* Ru₂NiAl₃ (Cmmm), +1.5% biaxial strain in the (001) plane, other dimensions held: DFT-PBE (remark: doubtful: the average over energy may be far from the value at the Fermi level itself, and can even change the other way) electronic DOS in a window of about ±0.2 eV centered on the Fermi energy 0.274 states/eV per atom
* CoZnO2 (Cm): MACE-MPA-0 (machine-learned potential) volume 12.4 Å3/atom
* Ni₂VSb (Fm-3m): DFT-PBE ρ_calc 8.629 g/cm3, mean NN distance 2.627 angstrom, lattice constant a 6.067 angstrom, V-site bond length averaged over the 8 nearest neighbours 2.627 angstrom
* MgCdZn₄O₆ (P2/m), +0.8% biaxial strain in the (001) plane: mBJ CBM effective mass 0.31 m_e
* TaTi₂N₃ (R32): PET-OMat-S (machine-learned potential) (remark: without LO-TO splitting) highest Γ-point phonon frequency 592 1/cm
* Ba₃Al₂HfO₈ (Cm): DFT-PBEsol formation energy from the elements -3.06 eV atom⁻¹
* LaYO3 (C2/m), -3% biaxial strain in the (001) plane, other dimensions held: DFT-r2SCAN mean NN distance 2.262 angstrom, shortest center-to-vertex distance in the O coordination polyhedron 2.140 angstrom, distance from O to its farthest first-shell neighbor 2.971 angstrom
* PtNi3GeSi3 (Pm), +1.5% uniaxial strain along [001]: DFT-r2SCAN volume 13.2 Å3/atom
* In₂AlN₃ (Immm): DFT-PBEsol G_Hill 119.2 GPa, Young's modulus E in the Hill approximation 298.0 GPa
* Ga₄Al₃As₆Bi (I-4m2): MACE-MPA-0 (machine-learned potential) (remark: without LO-TO splitting) highest Γ-point phonon frequency 335 1/cm
* CP₂ (Pa-3): DFT-PBEsol electronic DOS in a window of about ±0.4 eV centered on the Fermi energy 0.419 states/eV per atom
* HgZn3S4 (P3m1), -0.75% biaxial strain in the (0001) plane: DFT (LDA) harmonic mean of the directional hole effective masses 0.342 m_e
* Sr₂HfTiO₆ (P4/mmm), +3% biaxial strain in the (001) plane: DFT-PBEsol volume 13.4 Å3/atom
* Pb₂HfTiO₆ (P4mm), +1% uniaxial strain along [001]: DFT-PBEsol lattice constant a 5.617 angstrom, lattice constant c 4.230 angstrom, ρ_calc 9.168 g/cm3, mean NN distance 2.042 angstrom, shortest center-to-vertex distance in the Hf coordination polyhedron 1.987 angstrom, distance from Hf to its farthest first-shell neighbor 2.243 angstrom
* NaCa₄AsO₃ (P-6m2): PBE0@PBE computed minimum direct band gap 2.410 eV
* 3R-MoSSe (R3m): GW (G0W0@PBE) computed energy band gap 1.06 eV; vs experiment: MoSSe (Janus 1H monolayer, P3m1): optical gap 1.75 eV (monolayer, 77 K, photoluminescence)
* ZrWTi₂C₄ (R-3m), +3% biaxial strain in the (0001) plane: revPBE electronic DOS in a window of about ±0.2 eV centered on the Fermi energy 0.323 states/eV per atom
* β-Co: DFT-r2SCAN elastic modulus C12 176.9 GPa, elastic modulus C44 170.1 GPa, maximum site-projected spin moment 1.944 μ_B; vs experiment: C12 160 GPa (298 K), C44 92 GPa (298 K); Co (cubic close-packed (fcc), nanocrystalline, Fm-3m): ordered moment 1.8 μB (film, 21.6 nm, for Co, 300 K, SQUID magnetometry)
* WMoC (Pnc2): DFT-r2SCAN electronic DOS in a window of about ±0.4 eV centered on the Fermi energy 0.504 states/eV per atom
* TiPtTe4 (P2/m): DFT (LDA) volume 25.5 Å3/atom
* SrHg (Pm-3m): DFT (LDA) electronic DOS in a window of about ±0.2 eV centered on the Fermi energy 0.574 states/eV per atom, Fermi velocity averaged over the Fermi surface 6.649 10⁵ m/s
* Zr₄Mn₂C (Fd-3m): DFT-PBE formation energy from the elements -0.26 eV atom⁻¹
* Hf3V3Al6C10 (P-3m1): DFT-PBEsol computed energy band gap 0.00 eV
* Ga₃AlO₆ (R3): DFT-PBE lattice constant a 5.001 angstrom, lattice constant c 13.50 angstrom, ρ_calc 5.659 g/cm3, mean NN distance 1.927 angstrom
* 2H-SiC (P63mc), started as wurtzite: DFT-HSE06 computed energy band gap 3.27 eV; vs experiment: band gap 3.2 eV (2H)
* 1T-PtS₂, on the lattice of PtSe2: rev-vdW-DF2 computed energy band gap 0.36 eV; vs experiment: unstrained PtS2 (P-3m1): band gap 0.95 eV (layer-type structure)
* FeNi2 (I4/mmm): AM05 volume 10.6 Å3/atom
* Heusler MnCo2Si (Fm-3m), on the lattice of MnCo2Ge: DFT-r2SCAN net magnetic moment μ 1.26 μB/atom; vs experiment: unstrained MnCo2Si (Heusler L2_1, Fm-3m): saturation moment per atom 1.25 μB (low temperature magnetometry)
* LuTaO₄ (Cmmm): DFT-r2SCAN computed minimum direct band gap 3.194 eV
* Cs₂InTiH₆ (Fm-3m): DFT-PBEsol volume 17.2 Å3/atom
* TiO2 (Pnma): GLLB-SC CBM effective mass 2.53 m_e; vs experiment: TiO2 (anatase, I41/amd): electron mass 1 m_e (approximate)
* BaGeBr₄ (P4/nmm): rev-vdW-DF2 volume 31.6 Å3/atom